NaSr2AsF10 (space group Cmcm) by DFT (r2SCAN) => atomic volume 12.7 Å³/atom
CaTb₆PtI₁₂ (space group R3̄) by r²SCAN+rVV10 => incompressibility 22 GPa
TiTaMo (space group Cm) by DFT (r2SCAN) => calculated density 10.75 g/cc, E_hull (compound itself excluded from the hull) 63 meV/atom, E_coh per atom 6.16 eV per atom, density of states at the Fermi level 1.29 per eV per atom
CsNa₂TlHfO₄ (space group Ima2) by r²SCAN+rVV10 => atomic volume 19.6 Å³/atom
Ta₃Te₂ (001) surface (space group P4/nmm) by r²SCAN+rVV10 => specific surface energy 0.26 J/m2
HgSn(BO₃)₂ (space group R3̄) by r²SCAN+rVV10, averaged at 300 K => average hole effective mass 1.92 mₑ
NaLi₃WO₅ (010) surface (space group P1̄) by DFT (r2SCAN) => specific surface energy 0.52 J/m2
tetragonal yttrium(III) phosphate by hybrid DFT (HSE06) => theoretical minimum direct energy gap 8.04 eV [lab value: optical gap 8.55 eV (powder, 7 K, exciton peak in VUV luminescence excitation spectrum)]
Zr₂ON₂ (space group Ibca) by hybrid DFT (HSE06) => theoretical bandgap energy 2.75 eV
Bi₃SbTe₆ (space group P2₁/m) by r²SCAN+rVV10 => net magnetic moment μ 0.00 Bohr magnetons per atom
Sr₃GeO₅ (101) surface (space group P4/ncc) by DFT (r2SCAN) (remark: on (101), next to O and Sr) => DFT-r2SCAN reaction barrier for H₂ dissociation starting from the free molecule and clean surface 0.04 eV, dissociation barrier of adsorbed H₂ (r2SCAN) 0.18 eV, E_TS(H₂ dissociation, r²SCAN) 0.04 eV, E_ads(dissociated H₂, adjacent fragments, r2SCAN) -1.22 eV
KSr₂SmS₄ (space group Cmmm) by DFT (r2SCAN) => atomic volume 27.2 Å³/atom
Li₂BeO₂ (space group Pna2₁) by DFT (r2SCAN) => formation energy from the elements -2.32 eV per atom
ordered ReGa₀.₅Al₀.₅Si (113) surface (space group Pmma) by DFT (r2SCAN) => specific surface energy 2.37 J/m2
Y₂Ni (011̄2) surface (space group P3m1) by DFT (r2SCAN) => specific surface energy 1.09 J/m2
ThCu2As2 (space group P-3m1) by r²SCAN+rVV10 => net magnetic moment μ 0.00 Bohr magnetons per atom
rock salt stannous telluride by the RPA on formation and cohesion (on r²SCAN's orbitals) (remark: from white Sn) => formation energy from exact exchange plus RPA correlation (EXX+RPA) -0.30 eV per atom [lab value: formation enthalpy -60.7 kJ/mol (298 K)]
KNi₁₀Si₅ (space group P4/m) by DFT (r2SCAN) => formation energy from the elements -0.31 eV per atom
ordered Cs₁.₅Rb₁.₅Sr₂NbO₆ (space group C2/m) by r²SCAN+rVV10 => net magnetic moment μ 0.00 Bohr magnetons per atom
dibarium ferrite (space group P6₃/mmc) by r²SCAN+U => formation energy from the elements -2.33 eV per atom
Rb2SrXeO6 (space group Fm-3m) by DFT (r2SCAN) => incompressibility 76 GPa
RbBe₂ScAl₆V₂O₁₈ (space group R3̄m) by DFT (r2SCAN) => calculated density 3.50 g/cc, E_hull (compound itself excluded from the hull) 47 meV/atom, E_coh per atom 6.22 eV per atom
MgGeTeO₆ (space group P4₂nm) by r²SCAN+rVV10 => net magnetic moment μ 0.00 Bohr magnetons per atom
Ba₈Ni₃Ta₄O₂₄ (space group R3̄m) by r²SCAN+U => theoretical minimum direct energy gap 1.48 eV
NbGe2 (space group Pnma) by DFT (r2SCAN) => atomic volume 17.0 Å³/atom
Sc₂CrZrGe₄Se₁₂ (101̄) surface (space group C2) by r²SCAN+rVV10 => specific surface energy 0.38 J/m2
iron hemiboride (space group Fddd) by DFT (r2SCAN) => maximum on-site magnetic moment 2.49 μ_B, magnetic polarization J 2.00 T, absolute value of the spin polarization at E_F 53 %, magnetic energy difference ΔE = E_other − E_FM (lowest-energy other order) 158 meV per magnetic atom [lab value: Fe2B (I4/mcm): saturation magnetisation 1.51 T (293 K); Fe2B (tetragonal CuAl2-type, I4/mcm): ordered moment 1.9 μB (for Fe)]
AgCuAl₂Te₄ (100) surface (space group I4̄) by DFT (r2SCAN) => specific surface energy 0.60 J/m2
Ac4Mg7Ge6 (space group C2/m), (20-1) surface by DFT (r2SCAN) => workfunction 2.84 eV
rock salt baria by r²SCAN+rVV10 => atomic volume 21.0 Å³/atom
Mg₄N₂S (space group R3̄m) by r²SCAN+rVV10 => calculated density 2.45 g/cc, E_hull (compound itself excluded from the hull) 179 meV/atom, E_coh per atom 3.84 eV per atom
TlCd2O2(BO3) (space group Pbam), (001) surface by DFT (r2SCAN) => specific surface energy 0.73 J/m2